Simulation summary

compound  space group  theory  remark  result  observed
rhombohedral Th2Fe7  -  r2SCAN  -  maximum local moment m_max 2.72 μB; saturation magnetisation μ_0M_s 1.26 T; Fermi-level spin polarization magnitude 43 %; magnetic energy difference ΔE = E_other − E_FM (lowest-energy other order) 71 meV per magnetic atom  Th2Fe7 (Ce2Ni7 type, P63/mmc): saturation moment per atom = 1.07 μB (0 K)
LaMnGe2  P21/m  r2SCAN  -  maximum local moment m_max 3.49 μB; saturation magnetisation μ_0M_s 0.00 T; Fermi-level spin polarization magnitude 0.00 %; magnetic energy difference ΔE = E_other − E_FM (lowest-energy other order) -57 meV per magnetic atom  -
12R-Rb2LiFeF6  -  r²SCAN+U  the magnetic order is undecided  maximum local moment m_max 4.11 μB; saturation magnetisation μ_0M_s 0.00 T; magnetic energy difference ΔE = E_other − E_FM (lowest-energy other order) 0.0 meV per magnetic atom  -
Co3In7  Im-3m  r2SCAN  -  maximum local moment m_max 1.45 μB; saturation magnetisation μ_0M_s 0.00 T; Fermi-level spin polarization magnitude 0.00 %; magnetic energy difference ΔE = E_other − E_FM (lowest-energy other order) -53 meV per magnetic atom  -
Co3In2O8  C2/m  r²SCAN+U  -  maximum local moment m_max 0.23 μB; saturation magnetisation μ_0M_s 0.09 T; magnetic energy difference ΔE = E_other − E_FM (lowest-energy other order) 50 meV per magnetic atom  -
HfCd7In16Ge8As32  I-42m  r²SCAN+rVV10  the magnetic order is undecided  maximum local moment m_max 0.32 μB; saturation magnetisation μ_0M_s 0.01 T; Fermi-level spin polarization magnitude 1 %  -
6H-BaTcO3  P63/mmc  r²SCAN+rVV10  -  maximum local moment m_max 1.44 μB; saturation magnetisation μ_0M_s 0.00 T; magnetic energy difference ΔE = E_other − E_FM (lowest-energy other order) -310 meV per magnetic atom  -
FeCo4Al  C2/m  r2SCAN  -  maximum local moment m_max 2.99 μB; saturation magnetisation μ_0M_s 1.64 T; Fermi-level spin polarization magnitude 60 %; magnetic energy difference ΔE = E_other − E_FM (lowest-energy other order) 59 meV per magnetic atom  -
AgFe2Mo3O12  P-1  r²SCAN+U  -  maximum local moment m_max 4.01 μB; saturation magnetisation μ_0M_s 0.00 T; magnetic energy difference ΔE = E_other − E_FM (lowest-energy other order) -3 meV per magnetic atom  ordered moment = 4.62 μB (triclinic, alpha-NaFe2(MoO4)3 type, for Fe, 5 K, neutron powder diffraction)
La4As2O  I4/mmm  r²SCAN+rVV10  the magnetic order is undecided  maximum local moment m_max 0.10 μB; saturation magnetisation μ_0M_s 0.07 T; Fermi-level spin polarization magnitude 32 %  -
Bi16MnTi15O56  P-1  r2SCAN  the magnetic order is undecided  maximum local moment m_max 2.52 μB; saturation magnetisation μ_0M_s 0.03 T  -
CuIn7Ga8Al16O48  C2  r2SCAN  the magnetic order is undecided  maximum local moment m_max 0.96 μB; saturation magnetisation μ_0M_s 0.03 T; magnetic energy difference ΔE = E_other − E_FM (lowest-energy other order) 0.0 meV per magnetic atom  -
YCo3B2  P6/mmm  r2SCAN  -  maximum local moment m_max 0.62 μB; saturation magnetisation μ_0M_s 0.00 T; Fermi-level spin polarization magnitude 0.00 %; magnetic energy difference ΔE = E_other − E_FM (lowest-energy other order) -16 meV per magnetic atom  -
HfVN2  P63/mmc  r2SCAN  the magnetic order is undecided  maximum local moment m_max 1.62 μB; saturation magnetisation μ_0M_s 0.00 T  -
AuMo7Se16  P1  r²SCAN+rVV10  the magnetic order is undecided  maximum local moment m_max 0.39 μB; saturation magnetisation μ_0M_s 0.02 T  -
Mg4TcIn8Sn3As16  I-4m2  r²SCAN+rVV10  -  maximum local moment m_max 0.62 μB; saturation magnetisation μ_0M_s 0.00 T; magnetic energy difference ΔE = E_other − E_FM (lowest-energy other order) -4 meV per magnetic atom  -